First-principles data

Calculations on CsCl-type InRh [Pm-3m] with OFR2 yield a D(E) averaged from about 0.4 eV below to about 0.4 eV above E_F of 0.504 states/eV per atom.
Calculations on AlAs3Ga2InP [Pm] ((1,1) superlattice) with r²SCAN yield an effective mass of electrons of 0.08 m_0.
With HSE, we obtain for IrSn2 [Fm-3m] a D(E) averaged from about 0.4 eV below to about 0.4 eV above E_F of 0.346 states/eV per atom.
With PET-MAD-S 1.6 (machine-learned potential), we obtain for Nb2W2C3 [C2/m] a bulk modulus K of 283 GPa.
Calculations on Cu3MnNi2Pd2 [P4/mmm] ((2,2) superlattice) with GGA-PBEsol (remark: not the ground state) yield a magnetic moment per atom of 0.5 Bohr magnetons per atom.
With PBEsol+DMFT, we obtain for CrIr [Pmma] a calculated E_g of 0.0 eV.
Calculations on Sc2Hf4AsP [Amm2] (1 + 1 superlattice) with TPSS yield a D(E) averaged from about 0.4 eV below to about 0.4 eV above E_F of 0.799 states/eV per atom.
With r²SCAN, we obtain for GeNdRe [P4/nmm] (remark: doubtful) a D(E) averaged from about 0.4 eV below to about 0.4 eV above E_F of 1.571 states/eV per atom.
With vdW-DF2, we obtain for As2Fe3Hf2 [R3m] (remark: doubtful: it includes the strain energy of another functional's geometry) a ΔH_f of -0.1 eV/atom.
Calculations on B1 CaO with AM05 yield a polycrystalline Poisson's ratio ν (Hill average) of 0.211, a longitudinal wave speed c_L in a polycrystal of 8.058 km/s, a S-wave velocity of the polycrystalline material of 4.877 km/s and an elastic Debye temperature θ_D of 670.2 K. When CaO (Fm-3m) is measured, the Poisson's ratio is 0.21 (isotropic average of measured elastic constants), the longitudinal speed of sound is 7.933 km/s (rock salt, 273 K, Hill average of single-crystal constants, ultrasonic pulse), the transverse speed of sound is 4.928 km/s (rock salt, 298 K, Hill average of single-crystal constants, pulse ultrasonics) and the Debye temperature is 654 K (lime, polycrystal, 298 K, from elastic constants, 98% dense).
Calculations on PtGe2 [Fm-3m] with SCAN yield a D(E) averaged from about 0.4 eV below to about 0.4 eV above E_F of 0.387 states/eV per atom.
Calculations on Nb5RuSi2 [P-4m2] with MACE-MPA-0 (machine-learned potential) yield a Voigt–Reuss–Hill shear modulus of 85.71 GPa, an aggregate Young's modulus Y (VRH) of 226.0 GPa, an elastic stiffness coefficient c11 of 360.4 GPa, an elastic stiffness coefficient c12 of 121.8 GPa, an elastic stiffness coefficient c13 of 127.7 GPa and an elastic stiffness coefficient c33 of 389.8 GPa.
Calculations on Co2HfNi2Pt [P-4m2] ((2,2) superlattice) with GGA-PBEsol yield a ΔH_f of -0.4 eV/atom.
Calculations on P2ScZr [R-3m] with LDA yield a D(E) averaged from about 0.4 eV below to about 0.4 eV above E_F of 0.376 states/eV per atom.
Calculations on O4RuW [P-421m] ((2,2) superlattice) with SCAN yield a volume of 11 A^3/atom.
With r²SCAN, we obtain for Ba2Co3Rh3Pb4 [P6/mmm] (1 + 1 superlattice) (remark: doubtful: it includes the strain energy of another functional's geometry) a ΔH_f of 0.0 eV/atom.
Calculations on TiSe2 [Fd-3m] with PET-OMat-S (machine-learned potential) yield a volume of 22 A^3/atom. Experimentally, TiSe2 (P-3m1) has a volume of 21.60 Å³/atom (diffraction).
Calculations on AgIr2Mo4Pt [Pmm2] with GGA-PBEsol yield a volume of 15 A^3/atom.
Calculations on MnFeAl4 [P4/mmm] with PBEsol+DMFT yield a calculated E_g of 0.0 eV.
Calculations on GeLa4PTe2 [Cmmm] with LDA yield a D(E) averaged from about 0.4 eV below to about 0.4 eV above E_F of 0.414 states/eV per atom.
Calculations on Co3Ge2PtSi2Zr2 [Pm] ((2,2) superlattice) with HSE yield a D(E) averaged from about 0.4 eV below to about 0.4 eV above E_F of 0.308 states/eV per atom.
Calculations on Al2CoIr [P4/mmm] ((2,2) superlattice) with HSE yield a magnetic moment per atom of 0.1 Bohr magnetons per atom.
Calculations on O8Si2SnZr [P2/c] ((2,2) superlattice) with r²SCAN yield a threshold energy for strong absorption (10 per micrometer) of 4.564 eV, an optical reflectance for 589 nm light of 11.74 %, a 589 nm refractive index of 2.042, an optical extinction coefficient at a wavelength of 589 nm of 0.000, a 193 nm refractive index of 2.321 and an optical extinction coefficient at a wavelength of 193 nm of 0.411.
With MACE-MPA-0 (machine-learned potential), we obtain for IrPtSi2 [Pmc21] ((3,3) superlattice) a ΔH_f of -0.7 eV/atom.